Ga2Al2P3As (Cm) was studied in PBE0, where its calculated energy gap equals 2.81 eV. In experiments on GaSe (monolayer, P-6m2), the band gap is 3.5 eV (monolayer, film, scanning tunnelling spectroscopy). An atomically thin sheet of 2H epsilon-GaSe (2 layers) was studied in HSE06@PBE, where its calculated energy gap equals 2.20 eV. Experimentally, BP (F-43m) has a band gap of 2.0 eV (298 K). Within HSE06@PBE, wurtzite BP (P63mc) is found to have a calculated energy gap of 1.67 eV. Measurements on InAgCs2Br6 (Fm-3m) find an optical gap of 2.36 eV (powder, diffuse reflectance). Within PBE, cubic double perovskite InAgCs2Br6 (remark: doubtful: so small a gap may close between the k-points) is found to have a calculated energy gap of 0.07 eV. PbSn3SSe2Te (Pmmm) was studied in PBEsol, where its calculated energy gap equals 0.00 eV. Within PBE, a (110)-oriented CaHF surface (F-43m) (9.5 Å film) is found to have a calculated energy gap of 3.82 eV. The (11-20) surface of BeMgO2 (P3m1) (7.6 Å film) was studied in HSE06@PBE, where its calculated energy gap equals 5.00 eV. Within LDA, HgCd2STe2 (Imm2) is found to have a calculated energy gap of 0.00 eV. Within r²SCAN, B19 CdMg is found to have a calculated energy gap of 0.00 eV. a (11-20)-oriented Zn2HgCdS4 surface (P3m1) (3.9 Å film) was studied in PBE, where its calculated energy gap equals 2.59 eV. When bulk AlNi (CsCl structure, Pm-3m) is measured, the band gap is 0 eV (metallic, no gap). Within PBE, the (110) surface of B2 AlNi (Pm-3m) (16.4 Å film) is found to have a calculated energy gap of 0.00 eV. Measurements on bulk Ag2O (Pn-3m) find a band gap of 1.2 eV (300 K). a (111)-oriented cubic Ag2O surface (10.9 Å film) was studied in HSE06, where its calculated energy gap equals 1.45 eV.